| crystal | symmetry | system | functional | remark | result | experiment |
|---|---|---|---|---|---|---|
| Na2BaSrAs2 | P-4m2 | - | DFT-r2SCAN | doubtful | orientationally averaged electronic relative permittivity ε_r,∞ 5.904; polarization-averaged long-wavelength refractive index 2.430 | - |
| Al3GaN2P2 | Pm | - | DFT-PBEsol | doubtful | orientationally averaged electronic relative permittivity ε_r,∞ 8.160; polarization-averaged long-wavelength refractive index 2.857 | - |
| TeSeO6 | Pnn2 | - | r²SCAN+D3(BJ) | - | orientationally averaged electronic relative permittivity ε_r,∞ 4.195; polarization-averaged long-wavelength refractive index 2.048 | - |
| AsCsO3 | Pmmn | - | DFT-PBEsol | - | orientationally averaged electronic relative permittivity ε_r,∞ 3.038; polarization-averaged long-wavelength refractive index 1.743 | - |
| RbPbSbCl6 | P312 | - | DFT-PBEsol | - | orientationally averaged electronic relative permittivity ε_r,∞ 3.276; polarization-averaged long-wavelength refractive index 1.810; double refraction (n_e − n_o) -0.207 | - |
| AsGaInS3Sc | Cm | - | DFT-PBEsol | doubtful | orientationally averaged electronic relative permittivity ε_r,∞ 7.231; polarization-averaged long-wavelength refractive index 2.689 | - |
| ZnSnP2 | P-4m2 | - | DFT-r2SCAN | doubtful | orientationally averaged electronic relative permittivity ε_r,∞ 10.66; mean κ_lat (T = 300 K) 48.33 W/(m·K); phonon thermal conductivity perpendicular to the c-axis at room temperature 50.56 W/(m·K); κ_ph ∥ c at room temperature 43.88 W/(m·K); average κ_L at room temperature (isotopically pure) 57.54 W/(m·K); polarization-averaged long-wavelength refractive index 3.265 | ZnSnP2 (I-42d): thermal conductivity 4.2 W/(m K) (polycrystal, 300 K, flash thermal diffusivity); ZnSnP2 (disordered zincblende, F-43m): electronic permittivity 8.3 (300 K) |
| Cd3Mg2S2Se3 | R3m | on the lattice of Mg2Zn3S2Se3 | DFT-PBEsol | doubtful | orientationally averaged electronic relative permittivity ε_r,∞ 5.964; polarization-averaged long-wavelength refractive index 2.442 | - |